When GaZr$_{4}$N$_{2}$ in Cmcm is calculated with r2SCAN meta-GGA, the mean imaginary dielectric constant ε₂ due to interband transitions at wavelengths of 800 to 2500 nm is 31.
When Bi$_{2}$Pt$_{3}$S$_{2}$ in I2$_{1}$3 is calculated with r2SCAN meta-GGA, the mean atoms-in-molecules (AIM) charge on Pt is -0.28 e, the mean atoms-in-molecules (AIM) charge on Bi is 0.86 e and the mean atoms-in-molecules (AIM) charge on S is -0.44 e.
When ZnYGe$_{2}$ in I4/mmm is calculated with r2SCAN meta-GGA, the CIE 1976 lightness is 74, the CIELAB a* is 4, the CIELAB b* is -2 and the C*$_{ab}$ is 5.
We ran r2SCAN meta-GGA on Na2Cu4S3 in C2/m and found that its C46 is -2.2 GPa.
When Mn$_{3}$GeS$_{7}$ in P1 is calculated with r²SCAN+rVV10, the valence band DOS mass is 3.6 mₑ, the 300 K effective density of valence-band states N$_{V}$ is 1.7e+20 cm^-3 and the spacing between the uppermost valence band and the next one of like spin is 0.12 eV.
When Sn$_{4}$TeSe$_{3}$ in Pm is calculated with r²SCAN+rVV10, the absorption cross section per unit volume of a small sphere in water from 400 to 700 nm is 9.1 μm²/μm³ and the absorption cross section per unit volume of a small sphere in water from 700 to 1350 nm is 1.9 μm²/μm³.
We ran r²SCAN+rVV10 on Sr(NH3)2I2 in C2/m and found that its electron effective mass at 25° from [10−1] is 0.33 mₑ, its electron effective mass at 17° from [101] is 0.41 mₑ and its m$_{e}$* along b is 0.45 mₑ.
We ran r²SCAN shifted to the HSE06 gap on Ca$_{3}$SeO$_{6}$ in P2$_{1}$/c and found that its long-wavelength refractive index is 1.84, its electronic dielectric constant is 3.39, its 589 nm refractive index is 1.87, its static electronic birefringence is 0.014, its birefringence at 589 nm is 0.015 and its constringence is 49.
When PdAg$_{3}$F$_{6}$ in Fmmm is calculated with r2SCAN meta-GGA, the m*$_{h}$,a is 3.3 mₑ, the effective mass of holes in the c direction is 13 mₑ and the hole effective mass along the b axis is 15 mₑ.
When Th2Zn17-type Al$_{2}$Fe$_{15}$Sm$_{2}$ in R-3m is calculated with r2SCAN meta-GGA, the avg. Bader vol. (Sm) is 17.6 Å3, the avg. Bader vol. (Fe) is 14.2 Å3 and the avg. Bader vol. (Al) is 10.7 Å3.
Experimentally, Ca3N2 (Ia-3) has a formation enthalpy of -431 kJ/mol (298 K, Barin thermochemical tables). When Ca$_{3}$N$_{2}$ (calcium nitride) in Pbcn is calculated with r2SCAN meta-GGA, the formation enthalpy is -0.92 eV atom⁻¹.
We ran r2SCAN meta-GGA on ScFr$_{2}$F$_{5}$ in P4/mmm and found that its E$_{hull}$ is 0.0 meV per atom, its ρ is 5.01 g/cm^3 and its formation energy per atom including spin-orbit coupling is -3.639 eV atom⁻¹.